According to B3LYP, Li3BO3 (P2_1/c, no. 14) (remark: of the electrons alone, at long wavelengths) has a refractive index of 1.57 and a birefringence of 0.0748.
According to revTPSS, chalcopyrite ZnSiP2 has a volume of 19 Å³ per atom.
According to HSEsol, monoclinic NaSbS2 has an energy of formation of -0.7 eV per atom.
According to HSE06+D3, Na2In2SiS6 (Cc, no. 9) has a lattice constant a of 12.015 Å, a lattice constant b of 7.542 Å, a lattice constant c of 12.053 Å and a cell angle β of 109.05 degrees.
Measurements on Yb (Fm-3m) find a = 5.46 Å (fcc, 298 K). At the MS2 level, Yb (Fm-3m) shows a lattice constant a of 5.056 Å.
Experiment gives CuCl (F-43m) a shear modulus of 8.9 GPa, a Young's modulus of 24.8 GPa, a Poisson's ratio of 0.396 (zincblende, Hill average from single-crystal stiffnesses, ultrasonic pulse), a C11 of 45.4 GPa (cubic, single crystal, 298 K) and a C12 of 36.3 GPa (single crystal, 300 K). At the r²SCAN+D3 level, zinc-blende CuCl (F-43m, no. 216) shows an isotropic shear modulus of 8.33 GPa, an isotropic Young's modulus of 23.9 GPa, an isotropic Poisson's ratio of 0.434, an elastic constant C11 of 66.9 GPa, an elastic constant C12 of 57.3 GPa and an elastic constant C13 of 57.3 GPa.
According to r2SCAN, LaIr2 (Fd-3m, no. 227) has an energy of formation of -0.8 eV per atom.
According to PBE0, BaSO4 (Pnma, no. 62) has an electronic permittivity of 2.62.
Measurements on BaV2O5(SeO3) (Pnma) find a = 13.929, b = 5.379, c = 8.985 Å (296 K, diffraction, on the paper's own axes). According to RPBE, BaV2O5(SeO3) (Pnma) (remark: it relaxed far from the starting structure) has a lattice constant a of 13.705 Å, a lattice constant b of 5.458 Å and a lattice constant c of 11.506 Å.
According to MS2, KYbW2O8 (C2/c, no. 15) has a net moment of 0.1 μB per atom.
According to PBE0, MoI2 (Cmce) (remark: it relaxed far from the starting structure) has a spin moment of Mo of 0.00 μB.
Experimentally, MgCr2O4 (Fd-3m) has a = 8.333 Å (cubic spinel, powder XRD). According to BEEF-vdW, spinel MgCr2O4 has a lattice constant a of 8.436 Å.
At the r²SCAN0 level, wolframite-type MgWO4 (remark: the highest polar mode's) shows a TO phonon at Γ of 918 cm⁻¹.
According to r²SCAN+D3, Rb(H2SeO3)(HSeO3) (P212121) has an energy of formation of -1.1 eV per atom.
At the r²SCAN+D4 level, monoclinic Nd2Ti2O7 (P2_1, no. 4) shows an energy of formation of -3.7 eV per atom.
According to G₀W₀@r²SCAN, plus r²SCAN's shift by spin-orbit coupling, KInS2 (C2/c, no. 15) (geometry from r2SCAN plus rVV10 nonlocal correlation) has a theoretical band gap of 3.9 eV.
According to PBE0, Mo2S3 (P21/m) has a net moment of 0.1 μB per atom.
At the HSE06 level, BaNd2CuO5 (P4/mbm, no. 127) shows an energy of formation of -2.7 eV per atom.
At the optB86b-vdW level, EuCd2P2 (P-3m1, no. 164) shows a volume of 23 Å³ per atom.
In the lab, Bi2Se3 (R-3m) shows a band gap of 0.27 eV (tetradymite, 298 K). According to BEEF-vdW, paraguanajuatite (Bi2Se3) has a theoretical band gap of 0.8 eV.
According to HSE06, HoPO4 (I41/amd) (remark: 4f levels left out) has a theoretical least direct gap of 8.05 eV.
Experiment gives K2Ti6O13 (C2/m) a band gap of 3.5 eV (powder). According to LC-ωPBE, jeppeite (K2Ti6O13) (using the r²SCAN-relaxed structure) has a theoretical band gap of 9.9 eV.
According to HSE06, TbInO3 (P6_3cm, no. 185) (remark: 4f levels left out) has a theoretical least direct gap of 3.82 eV.
In experiments on Cu2NiSn (Fm-3m), the volume is 13.26 Å³/atom (diffraction). According to vdW-DF2, L21 Cu2NiSn has a volume of 16 Å³ per atom.